Calculated properties

Crystal & Space group & Case & Functional & Remark & Volume [Å^3/atom] & experiment \\
\hline
Fe$_{2}$HfSi$_{2}$ & Pbcm, no. 57 & -4.5% (100) biaxial strain & MACE-MPA-0 (machine-learned potential) & - & 12 & - \\
Mo2Ru & Fm-3m & at 3 GPa & LDA & - & 17 & - \\
Pb$_{3}$ZrTi$_{2}$O$_{9}$ & P4/mmm, no. 123 & - & PBE & - & 13 & - \\
BeBr$_{2}$ & Ibam, no. 72 & uniaxially strained by -1.5% along [001] & PET-MAD-S 1.6+D3(BJ) (machine-learned potential) & - & 26 & unstrained BeBr2 (Ibam): volume 26.77 Å³/atom (diffraction) \\
WMoS$_{2}$Te$_{2}$ & P3m1, no. 156 & - & optB88-vdW & - & 22 & - \\
CdSnSi$_{2}$O$_{6}$ & C2/c, no. 15 & -2.4% (001) biaxial strain & SevenNet-l3i5 (machine-learned potential) & - & 13 & - \\
VC & P-6m2 & +2% biaxial strain in the (0001) plane & WC & - & 9 & unstrained VC (Fm-3m): volume 9.14 Å³/atom (diffraction) \\
YAl$_{3}$O$_{6}$ & R3, no. 146 & uniaxially strained by -1.2% along [0001] & LDA & - & 9 & - \\
Sr2CdReO6 & Fm-3m & - & PBE & - & 14 & - \\
Mn$_{5}$Co$_{3}$N$_{2}$ & Pmm2, no. 25 & - & LDA & doubtful & 10 & - \\
Y3Ir2Ga2Sb2 & C2/m & +0.5% uniaxial strain along [001] & PBEsol & - & 20 & - \\
In$_{3}$Ga$_{3}$AlSb$_{7}$ & R3m, no. 160 & uniaxially strained by -1% along [0001] & LAK & - & 33 & - \\
NbTi$_{3}$O$_{8}$ & C2/m, no. 12 & -2.4% (001) biaxial strain & PBE & - & 11 & - \\
MgCdS$_{2}$ & P3m1, no. 156 & under 2 GPa & LDA & - & 22 & - \\
SnSiC$_{2}$ & P$\bar{4}$m2, no. 115 & uniaxially strained by +0.8% along [100] & PBE & - & 13 & - \\
Ga5P3As2 & R3m & - & r2SCAN+D3(BJ) & - & 21 & - \\
Ba$_{2}$MgF$_{6}$ & P$\bar{3}$m1, no. 164 & - & SevenNet-0 (machine-learned potential) & - & 17 & - \\
WMoCo$_{6}$ & P4/mmm, no. 123 & - & PET-OMat-S (machine-learned potential) & - & 12 & - \\
Co$_{2}$Pt$_{3}$Si$_{10}$ & I4/mmm, no. 139 & +1.2% (001) biaxial strain & SevenNet-l3i5 (machine-learned potential) & - & 15 & - \\
TaSnSe$_{4}$ & P$\bar{6}$m2, no. 187 & - & rVV10 & - & 24 & - \\
V$_{4}$Ni$_{4}$SnSi$_{3}$ & P$\bar{4}$3m, no. 215 & uniaxially strained by -0.8% along [111] & MACE-MPA-0 (machine-learned potential) & - & 14 & - \\
NbP & P$\bar{6}$m2, no. 187 & - & PBEsol & - & 16 & - \\
Mo & - & under 9 GPa & PBEsol & - & 15 & Mo (Im-3m) at ambient pressure: volume 15.59 Å³/atom (diffraction) \\
Cu$_{2}$NiSn & Amm2, no. 38 & uniaxially strained by -1.2% along [010] & PBEsol & - & 13 & unstrained Cu2NiSn (Fm-3m): volume 13.26 Å³/atom (diffraction) \\
PtPdSe4 & P21/c & - & PBEsol & - & 22 & - \\
Ge$_{2}$Si$_{3}$ & C2/m, no. 12 & - & r²SCAN & - & 21 & - \\
La$_{2}$ScLuO$_{6}$ & Pm, no. 6 & uniaxially strained by -0.5% along [001] & PBE & - & 15 & - \\
SiC & I-4m2 & +1% biaxial strain in the (001) plane & GFN1-xTB (tight binding) & - & 12 & unstrained SiC (R3m): volume 10.33 Å³/atom (diffraction) \\
TiNbAlC & P$\bar{3}$m1, no. 164 & - & PET-OMat-S (machine-learned potential) & - & 14 & - \\
Bi$_{3}$Te$_{2}$Se & P3m1, no. 156 & uniaxially strained by -1.5% along [1$\bar{1}$00] & LDA & - & 31 & - \\
CdHgSe2 & P-4m2 & - & Stillinger-Weber (force field) & - & 28 & - \\
fluorite-type LuH2 & Fm-3m & - & PBE & - & 11 & volume 10.62 Å³/atom (diffraction) \\